First-principles data

Co$_{3}$NiFe$_{4}$ (space group Im$\bar{3}$m) was studied in EAM (force field), where its atomic volume equals 11 Å^3/atom.
Within PBEsol, TiV$_{2}$NbO$_{8}$ (space group Cmm2) (ε_[001] = -1%, uniaxial) is found to have an atomic volume of 10 Å^3/atom.
Within PBEsol, Mg6ZnO7 (space group C2/m) (-1% biaxial strain in the (100) plane) is found to have an atomic volume of 9 Å^3/atom.
Within r2SCAN, cubic K2TeCl6 (space group Fm-3m) is found to have an atomic volume of 29 Å^3/atom. When it is measured, the volume is 28.96 Å³/atom (diffraction).
Nb$_{2}$Ir$_{3}$Co$_{3}$ (space group P$\bar{4}$m2) was studied in PBEsol, where its atomic volume equals 13 Å^3/atom.
Within PET-OMAD-S (machine-learned potential), WTiO$_{4}$ (space group Cmmm) (ε_[001] = +0.75%, uniaxial) is found to have an atomic volume of 11 Å^3/atom.
La$_{2}$GeBr$_{2}$ (space group R$\bar{3}$m) was studied in LDA, where its atomic volume equals 32 Å^3/atom.
Within PET-OMAD-S (machine-learned potential), rutile (titanium dioxide) is found to have an atomic volume of 10 Å^3/atom. In the lab, it shows a volume of 10.39 Å³/atom (300 K, diffraction).